Calculated properties

We ran PBEsol on LaSbTe (space group P4/nmm, tetragonal) and found that its volume is 29.9 Å³ per atom. When Na2Li2TaNb3O12 (space group R3) is calculated with PBEsol, the volume is 11.3 Å³ per atom. When NbMo2WS3Se5 (space group Pm, monoclinic) is calculated with LDA, the volume is 19.1 Å³ per atom. Measurements on NaLuS2 (R-3m) find a volume of 21.69 Å³/atom (300 K, diffraction). When NaLuS2 (space group R-3m, rhombohedral) is calculated with LDA, the volume is 20.3 Å³ per atom. When Ti2NbVO8 (space group C222, orthorhombic) is calculated with PBE, the volume is 12.0 Å³ per atom. When ZrSi3O8 (space group P2/m, monoclinic) is calculated with PBE, the volume is 9.2 Å³ per atom. We ran PBE on InAlO3 (space group R32) and found that its volume is 10.9 Å³ per atom. When MoSeTe (space group P-3m1, trigonal) is calculated with PET-OMat-S+D3(BJ) (machine-learned potential), the volume is 22.0 Å³ per atom. When SnSi (space group I-4m2, tetragonal) is calculated with GFN1-xTB (tight binding), the volume is 18.9 Å³ per atom. We ran PBE on PdBiSb (space group P-1, triclinic) and found that its volume is 24.9 Å³ per atom. Measurements on Si (Fd-3m) find a volume of 20.02 Å³/atom (diffraction). When diamond cubic Si (space group Fd-3m, cubic) is calculated with WC, the volume is 20.1 Å³ per atom. When Al2AsSb (space group P3m1, trigonal) is calculated with PBEsol, the volume is 26.0 Å³ per atom. We ran PBE on In3AlN4 (space group Pm, monoclinic) and found that its volume is 14.5 Å³ per atom. We ran PET-OMat-S (machine-learned potential) on Ga6AsP2Sb3 (space group P31m) and found that its volume is 25.9 Å³ per atom. We ran SevenNet-l3i5 (machine-learned potential) on BaSrTi2O6 (space group R3m, rhombohedral) and found that its volume is 13.0 Å³ per atom. When TiBiRu2O6 (space group R3, rhombohedral) is calculated with SevenNet-l3i5 (machine-learned potential) (remark: doubtful: it relaxed to a cell whose proportions differ from the given one's by over 8%), the volume is 11.9 Å³ per atom.